With DFT (PBE), we obtain for Fe2MoO6 (space group I4122, no. 98) a highest magnetic moment on any atom of 3.00 Bohr magnetons, a magnetisation μ_0M of 0.00 T and an energy of the lowest non-ferromagnetic order relative to the ferromagnetic state of -484 meV per magnetic atom.
With DFT (r2SCAN), we obtain for GdPt2Ge2 (space group P4/nmm, no. 129) a volume of 18.6 Å3/atom.
Calculations on YbMg2Bi2 (space group P-3m1, no. 164) with r²SCAN+rVV10 yield a volume of 29.2 Å3/atom. Measurements on it find a volume of 29.57 Å³/atom (173 K, diffraction).
Calculations on ZrTi5Be2N2 (space group Amm2, no. 38) with DFT (r2SCAN) yield a formation energy of -0.93 eV atom⁻¹.
With r²SCAN+U, we obtain for YSc2UO6 (space group Pmc21, no. 26) a formation energy of -3.76 eV atom⁻¹.
With r²SCAN+rVV10, we obtain for Li2MnSnSe4 (space group I-4) a volume of 25.1 Å3/atom.
Calculations on LiCrTcO4 (space group P4122, no. 91) with r²SCAN+U yield a calculated E_gap of 2.10 eV.
With DFT (r2SCAN), we obtain for YbCuBi (space group P63/mmc, no. 194) a formation energy of -0.54 eV atom⁻¹.
Calculations on TlTaSe3 (space group Cmc21, no. 36) with r²SCAN+rVV10 yield a crystal density of 7.73 g cm⁻³, a cohesive energy E_c of 4.48 eV atom⁻¹ and a density of states at the Fermi energy of 0.117 per eV per atom.
Calculations on AgInI4 (space group I-4, no. 82) with DFT (r2SCAN) yield an electronic contribution to the dielectric constant from r2SCAN of 4.03.
With hybrid DFT (HSE06), we obtain for KSn2IrS6 (space group P-31m, no. 162) a calculated E_gap of 2.76 eV.
Calculations on Rb2V2HCl5 (space group Amm2, no. 38) with r²SCAN+U+rVV10 yield a calculated minimum direct band gap of 3.29 eV.
Calculations on LaFeB4 (space group Cmmm, no. 65) (spin-paired calculation) with DFT (r2SCAN) yield a formation energy of -0.35 eV atom⁻¹.
With DFT (r2SCAN), we obtain for SrIr2As2 (space group I4/mmm, no. 139) (spin-paired calculation) a volume of 20.2 Å3/atom.
Calculations on Mn2Ir (space group Pnma, no. 62) with DFT (r2SCAN) yield a crystal density of 11.85 g cm⁻³, an E_compound − E_competing phases of 45 meV per atom, a cohesive energy E_c of 4.89 eV atom⁻¹ and a density of states at the Fermi energy of 0.65 per eV per atom.
With HSE06 with spin-orbit coupling, we obtain for CaCu2TeBr2 (space group P21/c) a difference between the direct and fundamental band gaps (HSE06+SOC) of 0.75 eV and a spin–orbit lowering of the HSE06 gap E_g of 0.05 eV.
With hybrid DFT (HSE06), we obtain for Pb2BeF6 (space group C2/c) a calculated E_gap of 6.14 eV.
Calculations on Hf3(BO3)4 (space group R-3, no. 148) with DFT (PBE) yield a formation energy of -2.78 eV atom⁻¹.
With DFT (r2SCAN), we obtain for Si2AsPH2 (space group P21) a crystal density of 2.73 g cm⁻³, an E_compound − E_competing phases of 57 meV per atom and a cohesive energy E_c of 3.42 eV atom⁻¹.
Calculations on MnCoPtAl (space group R-3m, no. 166) with DFT (r2SCAN) yield a crystal density of 10.58 g cm⁻³, an E_compound − E_competing phases of 38 meV per atom, a cohesive energy E_c of 4.98 eV atom⁻¹ and a density of states at the Fermi energy of 0.22 per eV per atom.
With r²SCAN+U, we obtain for Fe5(OH)3F7 (space group P1) a highest magnetic moment on any atom of 3.49 Bohr magnetons, a magnetisation μ_0M of 0.24 T and an energy of the lowest non-ferromagnetic order relative to the ferromagnetic state of -16 meV per magnetic atom.
With r²SCAN+U, we obtain for Cd2Ni3F12 (space group R-3, no. 148) (remark: the magnetic order is undecided) a net spin moment of 0.24 μ_B/atom.
With DFT (r2SCAN), we obtain for Mn2Cr3S6 (space group C2/m, no. 12) a net spin moment of 1.79 μ_B/atom.
Calculations on K2PdC2 (space group Fddd, no. 70) with r²SCAN+rVV10 yield a crystal density of 2.95 g cm⁻³, an E_compound − E_competing phases of 41 meV per atom and a cohesive energy E_c of 4.34 eV atom⁻¹.